Simulation summary

Q: What does hybrid DFT (HSE06) give for SnInCuTeSe3 in #1 (uniaxially strained by -1.2% along [010])?
A: The average volume per atom is 28.5 Å3/atom.

Task: estimate the PET-OMat-S (machine-learned potential) result for Ni7Rh in #225.
Answer: average volume per atom 11.3 Å3/atom

Task: estimate the MACE-MPA-0 (machine-learned potential) result for ZrHfGe2O8 in #111.
Answer: average volume per atom 10.9 Å3/atom

Q: What does r2SCAN+D3(BJ) give for ReNbZr2S8 in #44 (uniaxially strained by -0.75% along [001])?
A: The average volume per atom is 20.2 Å3/atom.

Task: estimate the SevenNet-l3i5 (machine-learned potential) result for ZnCo3Mn5Nb3 in #156.
Answer: average volume per atom 12.9 Å3/atom

Q: What does DFT (r2SCAN) give for Sn2Ta2O7 in C2/m (+2% biaxial strain in the (001) plane)?
A: The average volume per atom is 14.3 Å3/atom.
Experimentally, unstrained Sn2Ta2O7 (Fd-3m) has a volume of 13.08 Å³/atom (diffraction).

Task: estimate the PET-OMat-S (machine-learned potential) result for Cu3W in #225 (-3.6% biaxial strain parallel to (001)).
Answer: average volume per atom 12.8 Å3/atom

Q: What does r2SCAN+SOC give for ZrPo in P63/mmc?
A: The average volume per atom is 26.1 Å3/atom.
Measurements on it find a volume of 24.30 Å³/atom (diffraction).